hexagonal YGa3 [P63/mmc] was studied in r2SCAN+rVV10, where its modulus of elasticity in shear equals 48 GPa and its modulus of elasticity in tension equals 120 GPa.
cubic Mn15Ni16Zn [Fm-3m] was studied in r²SCAN, where its modulus of elasticity in shear equals 75 GPa and its modulus of elasticity in tension equals 194 GPa.
B1 potassium iodide was studied in r²SCAN, where its modulus of elasticity in shear equals 7 GPa and its modulus of elasticity in tension equals 17 GPa. Experiment gives it a shear modulus of 5.9 GPa (298 K, Hill average of single-crystal elastic constants, ultrasonic) and a Young's modulus of 14 GPa.
Y12Re5C15 [P-62m] was studied in r²SCAN, where its modulus of elasticity in shear equals 76 GPa and its modulus of elasticity in tension equals 193 GPa.
AlB2-type magnesium diboride was studied in r²SCAN, where its modulus of elasticity in shear equals 128 GPa and its modulus of elasticity in tension equals 300 GPa. Measurements on MgB2 (P6/mmm) find a shear modulus of 115.6 GPa (polycrystal, 295 K, resonant ultrasound spectroscopy) and a Young's modulus of 385 GPa (single crystal, 60 mN load, inclusion grains in sintered sample, nanoindentation).
Within r²SCAN, spinel ZnSc2Se4 is found to have a modulus of elasticity in shear of 30 GPa and a modulus of elasticity in tension of 78 GPa.
Within r²SCAN, tetragonal Ca5SeS4 [I4/mmm] is found to have a modulus of elasticity in shear of 42 GPa and a modulus of elasticity in tension of 101 GPa.
Within r²SCAN, tetragonal La2IrPd3Ge4 [P4mm] is found to have a modulus of elasticity in shear of 38 GPa and a modulus of elasticity in tension of 104 GPa.
monoclinic SrRhBi [P21/c] was studied in r²SCAN, where its modulus of elasticity in shear equals 16 GPa and its modulus of elasticity in tension equals 44 GPa.
Within r²SCAN, monoclinic YIrO4 [P2/c] is found to have a modulus of elasticity in shear of 45 GPa and a modulus of elasticity in tension of 122 GPa.
Within r2SCAN+U, triclinic Ca5Y3Mn3Ti5O24 [P1] is found to have a modulus of elasticity in shear of 78 GPa and a modulus of elasticity in tension of 204 GPa.
cubic PtSn15Te16 [Im-3m] was studied in r2SCAN+rVV10, where its modulus of elasticity in shear equals 24 GPa and its modulus of elasticity in tension equals 61 GPa.
monoclinic HgCd2S3 [Cc] was studied in r²SCAN, where its modulus of elasticity in shear equals 16 GPa and its modulus of elasticity in tension equals 45 GPa.
Within r²SCAN, bowieite (rhodium(III) sulfide) is found to have a modulus of elasticity in shear of 87 GPa and a modulus of elasticity in tension of 222 GPa.
Within r²SCAN, Gd8Nb7VO32 [C2] is found to have a modulus of elasticity in shear of 49 GPa and a modulus of elasticity in tension of 132 GPa.
orthorhombic Y5Te3 [Pnma] was studied in r²SCAN, where its modulus of elasticity in shear equals 29 GPa and its modulus of elasticity in tension equals 74 GPa.
Within r2SCAN+rVV10, CuAlGeTe4 [I-4] is found to have a modulus of elasticity in shear of 24 GPa and a modulus of elasticity in tension of 59 GPa.
triclinic Sr3AuZr4(AsO4)8 [P1] was studied in GGA-PBEsol, where its modulus of elasticity in shear equals 25 GPa and its modulus of elasticity in tension equals 64 GPa.
orthorhombic TaWNi6 [Pmm2] was studied in r²SCAN, where its modulus of elasticity in shear equals 99 GPa and its modulus of elasticity in tension equals 264 GPa.
ScNb2B6 [P6/mmm] was studied in r2SCAN+rVV10, where its modulus of elasticity in shear equals 239 GPa and its modulus of elasticity in tension equals 553 GPa.
Within r2SCAN+rVV10, tetragonal SrAgSF [P4/nmm] is found to have a modulus of elasticity in shear of 34 GPa and a modulus of elasticity in tension of 87 GPa.
Within r²SCAN, orthorhombic Ca3Hg [Pnma] is found to have a modulus of elasticity in shear of 11 GPa and a modulus of elasticity in tension of 28 GPa.
Within r2SCAN+U, Cr8Mo7SbF48 [R-3] is found to have a modulus of elasticity in shear of 29 GPa and a modulus of elasticity in tension of 67 GPa.
Within r2SCAN+rVV10, triclinic Bi16FeGe16Te47 [P1] is found to have a modulus of elasticity in shear of 12 GPa and a modulus of elasticity in tension of 32 GPa.
tetragonal trinickel silicide [I-4] was studied in r²SCAN, where its modulus of elasticity in shear equals 59 GPa and its modulus of elasticity in tension equals 161 GPa. Experimentally, Ni3Si (Pm-3m) has a Young's modulus of 139.3 GPa.
Within r²SCAN, orthorhombic Ni5Si [Cmmm] is found to have a modulus of elasticity in shear of 98 GPa and a modulus of elasticity in tension of 258 GPa.
Within r²SCAN, CrB-type YCo [Cmcm] is found to have a modulus of elasticity in shear of 31 GPa and a modulus of elasticity in tension of 80 GPa.
orthorhombic NaHoGeO4 [Pnma] was studied in r²SCAN, where its modulus of elasticity in shear equals 51 GPa and its modulus of elasticity in tension equals 130 GPa.
Within r²SCAN, tetragonal Sc5Au2Sb [I4/mcm] is found to have a modulus of elasticity in shear of 34 GPa and a modulus of elasticity in tension of 89 GPa.
Within r²SCAN, RbNaTe5 [Cm] is found to have a modulus of elasticity in shear of 6 GPa and a modulus of elasticity in tension of 15 GPa.
Within r2SCAN+rVV10, tetragonal CaCdW2O8 [I-4] is found to have a modulus of elasticity in shear of 32 GPa and a modulus of elasticity in tension of 88 GPa.
tetragonal La2ZnO4 [P42/ncm] was studied in r²SCAN, where its modulus of elasticity in shear equals 52 GPa and its modulus of elasticity in tension equals 138 GPa.